formula; symmetry; system; functional; remark; result; expt.
CuInPCl; P2/m, no. 10; at 3 GPa; DFT-PBEsol; -; density of states within about 0.4 eV of the Fermi level 0.281 states/eV per atom; -
Bi4Sb; I4/mmm, no. 139; -; PBE+D3; -; lowest optical phonon at the zone centre (negative if imaginary) 38.85 cm⁻¹; -
MnFePdNi5; P4/mmm; -2.25% biaxial strain in the (001) plane; DFT-PBEsol; -; volume 11.1 Å³ per atom; -
Ta2NbPS10; Pmm2; -; DFT (LDA); doubtful: the cell's symmetry or starting geometry may have kept it from a lower structure; density of states within about 0.4 eV of the Fermi level 0.427 states/eV per atom; -
Hf3SSe5; P3m1, no. 156; at 2 GPa; PBE+D3(BJ); doubtful: the gap is so narrow that the bands may be crossed or inverted; calculated band gap 0.11 eV; -
alpha-PbO2-type TiO2; -; -1.5% biaxial strain parallel to (010); PET-MAD-S 1.6 (machine-learned potential); -; volume 10.1 Å³ per atom; unstrained TiO2 (P42/mnm): volume = 10.41 Å³/atom (diffraction)
In5AlSbPAs4; Pm, no. 6; -; PET-OMat-S (machine-learned potential); -; elastic Debye temperature 240.6 K; -
CuAu-ordered InGaSb2; P-4m2, no. 115; +1.6% [100] uniaxial strain; DFT-PBEsol; -; "energy relative to the unstrained cell 1.484 meV/atom; uniaxial stress, positive in tension 0.994 GPa"; -
Li2MnNbO4; Imma, no. 74; +0.75% biaxial strain parallel to (010); DFT-PBE; -; "density of states within about 0.4 eV of the Fermi level 0.198 states/eV per atom; spin polarisation near the Fermi level -36.18 %; largest spin moment on one atom 3.966 μB; energy relative to the unstrained cell 0.650 meV/atom; mean in-plane stress, positive in tension 1.415 GPa"; -
Ga4AlAs5; I-4; -1.6% biaxial strain in the (001) plane; DFT-PBEsol; -; "lattice constant a 8.852 Å; lattice constant c 5.775 Å; density 4.994 g/cm³; mean distance to the nearest neighbour 2.448 Å; shortest distance from Ga to its first shell of neighbours 2.450 Å; longest distance from Ga to its first shell of neighbours 2.452 Å"; -
CuInPI; I212121, no. 24; under +4.5% shear between [010] and [001]; revPBE; doubtful: the differences between the cells may be largely numerical noise or rounding; hole mass (harmonic mean over directions) 0.204 m_e; -
Pt4Ge3Si3; Pm, no. 6; under +2.25% shear between [100] and [001]; SevenNet-0 (machine-learned potential); -; "energy relative to the unstrained cell 1.037 meV/atom; shear stress 0.842 GPa"; -
Pt4GeSi3; Pm; +1% biaxial strain in the (001) plane; DFT-PBE; -; "longest distance from Pt to its first shell of neighbours 3.068 Å; strain normal to the (001) plane -0.959 %"; -
Cu3Au-type HfRh3; -; -1.2% biaxial strain parallel to (001); DFT-PBEsol; without LO-TO splitting; top optical phonon 217 cm⁻¹; -
BaAl2SnO6; R32; -; rigid-ion Morse (force field); -; volume 11.1 Å³ per atom; -
HfTi3Si4; P21/m, no. 11; -2.25% [100] uniaxial strain; DFT-PBE; -; "density of states within about 0.4 eV of the Fermi level 0.396 states/eV per atom; energy relative to the unstrained cell 6.814 meV/atom; uniaxial stress, positive in tension -6.229 GPa"; -